crystal & space group & system & method & remark & result & expt. \\
\hline
tetragonal SrHfO$_{3}$ (100) surface & - & film thickness 5.8 Å & r2SCAN meta-GGA & - & electron affinity 1.40 eV & - \\
BiCuSeO (100) surface & P4/nmm, No. 129 & film thickness 5.9 Å & DFT (PBE) & - & mean nearest-neighbour distance 2.317 Å; slab thickness between the outermost nuclei 4.502 Å; smallest interatomic separation 2.191 Å & - \\
Ni$_{3}$Al$_{4}$ & C2/m, No. 12 & - & DFT (PBEsol) & - & lattice parameter a 11.24 Å; lattice parameter b 3.843 Å; cell parameter along the c axis 4.770 Å; theoretical density 4.810 g cm⁻³; mean nearest-neighbour distance 2.394 Å; lattice angle β of the conventional cell 107.9 degrees & - \\
VNiSi & F-43m & (110) surface, 5.8 Å film & DFT (PBE) & - & mean nearest-neighbour distance 2.317 Å; slab thickness between the outermost nuclei 3.956 Å; smallest interatomic separation 2.290 Å & - \\
MnCdV2O7 & C2 & - & DFT (PBE) & - & E$_{f}$ -2.03 eV atom⁻¹ & - \\
FeB4 & Pnnm & - & PET-OMat-S (machine-learned potential) & - & cell volume per atom 7.2 A^3/atom & volume = 7.28 Å³/atom (diffraction) \\
Na6Mn2C2AsPO14 & Pm & - & r2SCAN meta-GGA & - & highest spin magnetic moment among all atomic sites 4.556 μB; mixing enthalpy with respect to P21/m Na$_{3}$MnCPO$_{7}$ and P21/m Na$_{3}$MnCAsO$_{7}$ 2.132 meV atom⁻¹ & - \\
Li$_{2}$CaGeO$_{4}$ & I$\bar{4}$2m, No. 121 & - & rigid-ion Morse (force field) & - & cell volume per atom 11.0 A^3/atom & volume = 10.89 Å³/atom (diffraction) \\
Pb$_{2}$SnS$_{3}$ (010) surface & P2$_{1}$/m, No. 11 & film thickness 8.4 Å & HSE06@PBE & - & computed direct gap E$_{g}$,dir 2.033 eV & - \\
AgCuAl$_{2}$O$_{4}$ & P$\bar{6}$m2, No. 187 & point defect V$_{Ag}^{0}$, pure-element reservoirs, 32-atom supercell & DFT (PBE) & - & E$_{f}$ 0.70 eV & - \\
LuNbO4 & P2/c & - & DFT (PBE) & - & hole conductivity effective mass (directional harmonic mean) 1.764 mₑ & - \\
Ge$_{3}$Si$_{2}$C & Cm, No. 8 & point defect V$_{Si}^{0}$ (next to 1 C), pure-element reservoirs, 36-atom supercell & PBEsol+D3(BJ) & doubtful: it includes the strain energy of another functional's geometry & E$_{f}$ 2.33 eV & - \\
K$_{2}$Ag$_{2}$TiTe$_{4}$ & P4$_{2}$/mcm, No. 132 & - & PET-OMat-S+D3(BJ) (machine-learned potential) & - & stiffness matrix element C44 5.79 GPa; highest Γ-point phonon frequency of the simulation cell 273.6 cm^-1; Hill-averaged Poisson ratio 0.327; polycrystalline longitudinal sound velocity 2.739 km/s; v$_{t}$ (polycrystal) 1.388 km/s; Debye temperature from elastic constants 147.3 K & - \\
In2AlGaSSe3 & P3m1 & - & RPBE+D3 & - & computed largest gap near E$_{F}$ 1.004 eV; computed highest occupied to lowest unoccupied eigenvalue gap 1.004 eV & - \\
In$_{3}$AlGaAs$_{5}$ (010) surface & Cm, No. 8 & film thickness 6.3 Å & DFT (PBEsol) & - & valence band maximum below the vacuum level 5.04 eV & - \\
SnSi$_{7}$C$_{8}$ & R3m, No. 160 & point defect N$_{C}$ (site 7 of 8), N doping level: 12.5% & DFT (PBEsol) & - & lattice parameter a 3.107 Å; cell parameter along the c axis 62.60 Å; mean dopant-site bond length (CN = 4) 2.060 Å; lattice volume change on a per-atom basis -0.965 % & - \\